First-principles data

| Crystal | Symmetry | System | Functional | Remark | Result | observed |
|---|---|---|---|---|---|---|
| ordered Zr0.5Ti0.5GeSi | C2 | - | PBEsol | - | density of states within about 0.2 eV of the Fermi energy 0.345 states/eV per atom | - |
| BAs | Fmm2 | sheet, 1 layer | r2SCAN | - | electron affinity (EA) 4.15 eV | - |
| Cs2PbGeCl6 | Fm-3m | - | SevenNet-0+D3(BJ) (machine-learned potential) | - | G_Hill 9.73 GPa; Hill Young's modulus EH 26.01 GPa; highest Γ-point phonon frequency of the simulation cell 265.6 cm^-1; νH 0.337; polycrystalline P-wave velocity 3.210 km s⁻¹; transverse acoustic velocity vT in polycrystalline form 1.593 km s⁻¹ | - |
| Hf2GaSb3 | P-4m2 | Ge atom occupying a Ga lattice site, substitution level 1/4 | r2SCAN | - | length of lattice vector a 3.912 Å; unit-cell parameter c 8.658 Å; average distance from the dopant site to its 8 nearest neighbors 2.874 Å; change in cell volume per atom 0.085 % | - |
| Ru2CoNi(1 1 0) slab | Pmmm | 6.3 Å thick layer | r²SCAN+rVV10 | - | density of states within about 0.2 eV of the Fermi energy 1.024 states/eV per atom; spin polarization near the Fermi level 11.99 %; largest on-site spin moment 1.750 Bohr magnetons | - |
| As2Te3 | - | two-dimensional structure | LDA | - | VBM depth below vacuum 4.98 eV | - |
| bcc Fe(1 1 0) slab | - | 6.0 Å thick layer | PW91 | - | density of states within about 0.2 eV of the Fermi energy 1.150 states/eV per atom; spin polarization near the Fermi level -26.83 %; largest on-site spin moment 2.543 Bohr magnetons | - |
| ordered ZrSnS3.5Se0.5 | Cm | neutral antisite Sn on the S sublattice (site 2 of 5), supercell size: 24 atoms | r2SCAN | - | average outward relaxation of the first-neighbor shell around the defect 0.122 Å; maximum change in position of a host atom 0.430 Å | - |
| delta-HfN(0 0 1) slab | - | 11.3 Å thick layer | AM05 | - | electron work function 2.08 eV | HfN (Fm-3m): work function = 3.7 eV |
| Zr3WRu2Si3(0 1 0) slab | Amm2 | 17.8 Å thick layer | PBE | - | density of states within about 0.2 eV of the Fermi energy 0.543 states/eV per atom | - |
| NbNiSi | F-43m | Fe substituting for Ni, 1 in 8 | rVV10 | doubtful | density of states within about 0.4 eV of the Fermi energy 0.698 states/eV per atom | - |
| α-WB(1 1 0) slab | - | 6.7 Å thick layer | PBE | - | electron work function 4.61 eV | - |
| GeSi2(1 0 0) slab | I-4m2 | 5.9 Å film with H-terminated surfaces | PBE | - | VBM depth below vacuum 4.79 eV | - |
| Sn2GeSiO8 | C2 | neutral Li interstitial, 24-atom cell, from the pure elements | PBEsol | doubtful: it relaxed to a cell whose proportions differ from the given one's by over 8% | E_f -0.11 eV | - |
| CuTe2I | P21/c | - | PBEsol | - | shortest interatomic contact 2.523 Å | - |
| KF | - | (110)-oriented slab, thickness: approx. 11 Å | PBE | - | theoretical lowest direct bandgap 4.680 eV | - |
| ordered K0.25Na0.75Ta0.5Nb0.5O3 | P-4m2 | - | PBE | - | ΔHf -2.59 eV atom⁻¹ | - |
| ordered Ga0.75Al0.25As(11-20) slab | R3m | 10.0 Å thick layer | PET-OMAD-S (machine-learned potential) | - | specific surface energy 0.68 J m-2 | - |
| LiAgNb2O6 | R3 | - | GLLB-SC | doubtful | reciprocal of the direction-averaged inverse hole effective mass 2.807 mₑ | - |
| InCu3O2 | R-3m | Hg atom occupying an In lattice site, substitution level 1/4 | PBEsol | - | length of lattice vector a 5.698 Å; unit-cell parameter c 9.946 Å; average distance from the dopant site to its 2 nearest neighbors 2.805 Å; change in cell volume per atom 0.556 % | - |
| GeSi9 | R3m | Ga substituting for Ge, 1 in 4 | r2SCAN | doubtful | net spin magnetic moment per cell 0.484 Bohr magnetons; largest on-site spin moment 0.049 Bohr magnetons | - |
| Sr2Pt5Cd5 | Amm2 | - | PBEsol | - | density of states within about 0.4 eV of the Fermi energy 0.407 states/eV per atom | - |
| Sr2HfTiO6 | I4/m | - | PBEsol | doubtful | CBM effective mass 0.77 mₑ | - |
| beta-GaAlO3(1 0 0) slab | - | 11.8 Å thick layer | HSE06@PBE | - | theoretical lowest direct bandgap 5.112 eV | GaAlO3 (alloy, R-3c): band gap = 6.45 eV (film, XPS energy-loss onset) |